* tetragonal HfAlC2 [P4/mmm]: r2SCAN mean density of states in a window of roughly ±0.2 eV centred on EF 0.587 states/eV per atom, mean carrier speed at the Fermi energy 4.459 10⁵ m/s
* CaAuGa, slab cut parallel to the (100) plane, thickness: approx. 8 Å, indexing: ordered cell, substitution: Y for outermost Ca: rev-vdW-DF2 calculated band gap 0.00 eV
* monoclinic CdHgZn2Te4 [Cm]: PET-OMat-S (machine-learned potential) modulus of rigidity (Hill average) 16.70 GPa, E_VRH 43.62 GPa, Hill-averaged Poisson ratio 0.306, vL (polycrystal) 3.152 km s⁻¹, S-wave velocity of the polycrystalline material 1.667 km s⁻¹, θD from elastic constants 173.1 K
* rhombohedral GeSi3C [R-3m], neutral silicon antisite on the carbon site, supercell size: 40 atoms, reference: pure elements: r2SCAN E_form -1.91 eV
* scheelite-type ScVO4 [I41/a], (001) surface, 13.2 Å film: HSE06 calculated band gap 4.10 eV; vs measured: bulk ScVO4 (I41/amd): optical gap = 3.49 eV (77 K, lowest band of the luminescence excitation spectrum)
* Sr2FeAsO6 [I4/m], Mn substituting for Fe, 1 in 4: PBEsol (remark: not the ground state) lattice parameter along the a axis 5.395 angstrom, c 7.777 angstrom, doped-site bond distance d_avg, averaged over the 6 nearest neighbours 1.979 angstrom, ΔV/V (per-atom volumes) -0.239 %
* tetragonal Fe2IrAl3(1 1 0) [P4/mmm], 4.1 Å thin film: r2SCAN E_surf 1.60 J/m²
* Ba2IrPdIn4 [Amm2], (010) surface, 4.5 Å film: PBEsol E_surf 0.86 J/m²
* monoclinic K2CdSbH(0 1 0) [P21/m], 9.6 Å thin film: PBEsol calculated band gap 1.41 eV
* tetragonal Nb5W4 [I4/mmm]: AM05 mean density of states in a window of roughly ±0.4 eV centred on EF 0.795 states/eV per atom
* monoclinic Lu2Ge2O7 [C2/m]: r2SCAN+D3(BJ) calculated minimum direct energy gap 4.541 eV
* rhombohedral BaRhPt2Ga4 [R-3m], neutral platinum-site vacancy, cell size N_atoms = 32: HSE06 mean density of states in a window of roughly ±0.4 eV centred on EF 0.331 states/eV per atom